DFT results

## HgTe₃Zn₂ (P1), +1.2% uniaxial deformation along [001]
SevenNet-l3i5+D3(BJ) (machine-learned potential) results
volume: 27.2 Å³ per atom

## C₂₂H₁₀Cl₄N₂ (P-1), at 2 GPa
r2SCAN+D3(BJ) results
volume: 10.8 Å³ per atom
lab value: C22H10Cl4N2 (P-1) at ambient pressure: volume = 12.57 Å³/atom (174 K, diffraction)

## C8H6Te2 (P21/c)
r2SCAN+D3(BJ) results
remark: doubtful
average electron effective mass: 3.57 m0

## MoNbW₅ (Fmm2), biaxially strained by -1% in the (010) plane
r2SCAN results
density of states within about 0.2 eV of the Fermi energy: 0.391 states/eV per atom
strain energy per atom: 5.265 meV per atom
mean in-plane stress σ∥ (positive = tensile): -5.377 GPa

## Ag₂CaGeS₄ (I-42m), uniaxial strain ∥ [001]: -1.5%, transverse dimensions constant
LDA results
density of states within about 0.2 eV of the Fermi energy: 0.013 states/eV per atom

## AgInSe₄Si (I-4)
r2SCAN-L results
volume: 26.2 Å³ per atom

## NbCrPt14 (P-1)
SevenNet-0 (machine-learned potential) results
volume: 15.7 Å³ per atom

## ordered Ru₂Si₀.₅Ge₀.₅ (Pmn2₁)
LDA results
density of states within about 0.4 eV of the Fermi energy: 0.853 states/eV per atom